{"compound": "orthorhombic MnGeO3", "space_group": "Pbca", "method": "r2SCANh", "E_form [eV per atom]": -1.95}
{"compound": "Ba4Ga4SnSe12", "space_group": "P-421c", "system": "on the r2SCAN+rVV10 structure", "observed": "band gap = 2.16 eV (tetragonal)", "method": "B3LYP", "calculated VBM–CBM gap [eV]": 2.72}
{"compound": "cubic Bi12SiO20", "space_group": "I23", "observed": "shear modulus = 33 GPa, Young's modulus = 84 GPa, Poisson's ratio = 0.28, C11 = 129.8 GPa (cubic, single crystal, 298 K), C12 = 30.2 GPa", "method": "DFT (PBE)", "polycrystalline shear modulus G [GPa]": 25.2, "Young's modulus of a randomly oriented polycrystal [GPa]": 65.0, "aggregate Poisson's ratio": 0.288, "elastic stiffness constant C11 [GPa]": 104, "elastic stiffness constant C12 [GPa]": 24.7, "elastic stiffness constant C13 [GPa]": 24.7}
{"compound": "monoclinic MnB4", "space_group": "P2_1/c", "observed": "a = 5.476, b = 5.367, c = 5.502 Å (monoclinic, Peierls-distorted, single crystal, 300 K, P21/c setting, single-crystal X-ray diffraction, on the paper's own axes)", "method": "rev-vdW-DF2", "cell parameter a [Å]": 5.430, "lattice constant b [Å]": 5.346, "c [Å]": 5.463, "lattice parameter β [deg]": 114.88}
{"compound": "monoclinic Sb2O5", "space_group": "C2/c", "method": "LAK", "calculated minimum vertical gap between the valence and conduction bands [eV]": 1.42}
{"compound": "filled skutterudite CeFe4P12", "space_group": "Im-3", "observed": "a = 7.792 Å (filled skutterudite, X-ray diffraction)", "method": "MS2", "cell parameter a [Å]": 7.746}
{"compound": "ε-FeSi", "observed": "shear modulus = 116.5 GPa (ultrasonic interferometry with synchrotron X-rays), Young's modulus = 310 GPa, C11 = 316.7 GPa (single crystal, 300 K), C12 = 112.9 GPa (single crystal, 292.8 K, ultrasonic pulse-echo)", "method": "revPBE+D3", "polycrystalline shear modulus G [GPa]": 168, "Young's modulus of a randomly oriented polycrystal [GPa]": 411, "aggregate Poisson's ratio": 0.225, "elastic stiffness constant C11 [GPa]": 455, "elastic stiffness constant C12 [GPa]": 146, "elastic stiffness constant C13 [GPa]": 146}
{"compound": "rock-salt SrO", "space_group": "Fm-3m", "system": "on the r2SCAN structure", "observed": "cohesive energy = 5.205 eV per atom", "method": "diffusion Monte Carlo", "atomization energy per atom [eV per atom]": 5.21}
{"compound": "orthorhombic EuCdGeS4", "space_group": "Ama2", "method": "r2SCAN meta-GGA", "E_form [eV per atom]": -1.14}
{"compound": "cubic Gd2O3", "method": "AM05", "m_spin(Gd) [μB]": 6.78}
{"compound": "rhombohedral Bi2MnTe4", "space_group": "R-3m", "method": "r2SCAN0", "K0 [GPa]": 24}
{"compound": "hexagonal TiB2", "observed": "volume = 8.55 Å³/atom (diffraction)", "method": "DFT-LDA", "volume [A^3/atom]": 8.2}
{"compound": "RbBiGeS4", "space_group": "P21/c", "observed": "RbBiGeS4 (monoclinic): band gap = 2.23 eV", "method": "r2SCAN meta-GGA", "calculated VBM–CBM gap [eV]": 2.25}
{"compound": "cubic Be3Mn4Si3O12S", "space_group": "P-43n", "observed": "a = 8.25 Å (helvine)", "method": "r2SCAN+U", "cell parameter a [Å]": 8.296}
{"compound": "marcasite-type OsP2", "space_group": "Pnnm", "system": "on the r2SCAN structure", "method": "r2SCANh", "calculated minimum vertical gap between the valence and conduction bands [eV]": 1.76}
{"compound": "Cr2AlC MAX phase", "space_group": "P63/mmc", "observed": "shear modulus = 116 GPa (sample of density 5.1 g/cm3), Young's modulus = 288 GPa (sample of density 5.1 g/cm3), Poisson's ratio = 0.2", "method": "RPBE", "polycrystalline shear modulus G [GPa]": 125, "Young's modulus of a randomly oriented polycrystal [GPa]": 299, "aggregate Poisson's ratio": 0.196, "elastic stiffness constant C11 [GPa]": 327, "elastic stiffness constant C12 [GPa]": 64.1, "elastic stiffness constant C13 [GPa]": 88.0}
{"compound": "zinc-blende GaSb", "space_group": "F-43m", "observed": "C44 = 43.3 GPa (single crystal, 298 K, adiabatic)", "method": "revPBE", "elastic stiffness constant C33 [GPa]": 68.4, "elastic stiffness constant C44 [GPa]": 35.6, "elastic stiffness constant C66 [GPa]": 35.6}
{"compound": "cubic BaZrO3", "space_group": "Pm-3m", "observed": "smallest direct gap = 4.89 eV (cubic perovskite, UV-visible transmittance)", "method": "r2SCAN0", "calculated minimum vertical gap between the valence and conduction bands [eV]": 6.14}
{"compound": "A15 Ti3Au", "observed": "a = 5.094 Å (A15)", "method": "SCAN", "cell parameter a [Å]": 5.052}
{"compound": "C15 LuAl2", "observed": "a = 7.744 Å (powder XRD)", "method": "r2SCAN+D3", "cell parameter a [Å]": 7.662}
{"compound": "cubic PrRu4P12", "space_group": "Im-3", "method": "PBE+D3", "volume [A^3/atom]": 15.2}
{"compound": "spinel Ag2MoO4", "method": "revPBE+D3", "remark": "D3 may have made this false; the highest polar mode's", "long-wavelength transverse optical (TO) phonon frequency [cm⁻¹]": 767}
{"compound": "rock-salt NaF", "space_group": "Fm-3m", "observed": "zone-centre TO phonon = 239 cm⁻¹ (rock-salt, neutron scattering)", "method": "PET-MAD, harmonic, on a structure that the potential relaxed and DFT didn't", "long-wavelength transverse optical (TO) phonon frequency [cm⁻¹]": 270}
{"compound": "tetragonal FeSb2O4", "space_group": "P4_2/mbc", "method": "BLYP", "remark": "in its own antiferromagnetic order", "total magnetic moment per atom [μB/atom]": 0.00}